First-principles data

- monoclinic CuPCl (space group No. 12): r²SCAN+rVV10 density 3.34 g/cm³, cohesive energy 3.42 eV/atom, states at Fermi level 0.288 per eV per atom
- rhombohedral KBi₂ScTiOs₂O₁₂ (space group No. 146): hybrid DFT (HSE06) calculated band gap 1.42 eV
- Sc2N (space group R-3m): DFT (r2SCAN) density 3.60 g/cm³, cohesive energy 5.70 eV/atom, states at Fermi level 0.744 per eV per atom
- cubic NaWO₃ (space group No. 221): DFT (r2SCAN) volume 11.7 Å³ per atom [experimental value: volume = 11.41 Å³/atom (diffraction)]
- Bi2Cu2Se5 (space group P-3m1): r²SCAN+rVV10 net magnetic moment 0.00 μB per atom
- tetragonal Hf₂Si (dihafnium silicide) (space group No. 140): DFT (r2SCAN) shear modulus 109 GPa, Young's modulus 263 GPa
- SrCaMnTiO6 (space group Pc): DFT (r2SCAN) net magnetic moment 0.00 μB per atom
- orthorhombic (NH₄)₂KSiF₇ (space group No. 19), (010) surface plane: DFT (r2SCAN) (remark: perhaps lowered by a distortion) surface energy 0.32 J/m²